First-principles data

formula, space group, case, functional, remark, result, experiment
beta-gallium selenide, -, "Be at the Ga position (Be_Ga), 1 of 16 replaced", DD-r2SCANH, -, calculated largest energy gap near the Fermi level 1.385 eV; calculated HOMO-LUMO energy gap ΔE_HL 0.000 eV, "undoped GaSe (P63/mmc): band gap 1.92 eV (powder, diffuse reflectance)"
Ru2PtAg, R3m, "(11-20) surface, 4.1 Å film", r2SCAN meta-GGA, -, average nearest-neighbor distance 2.573 angstrom; vertical distance between the film's topmost and bottommost nuclei 2.915 angstrom; shortest interatomic distance 2.387 angstrom, -
tetragonal GeSiTi2V2, No. 99, "Mo at the vanadium position (Mo_V), 1 of 8 replaced", r2SCAN+SOC, -, N(E) within ~0.4 eV of E_F 0.535 states/eV per atom, -
Zr2TiVS8, P-3m1, "neutral H interstitial, 36-atom cell, from the pure elements", r2SCAN+D3(BJ), "doubtful: the cells may differ in a second way, such as a distortion that only some of them made, so their differences needn't come from the stated change", defect formation enthalpy ΔH_f 1.28 eV, -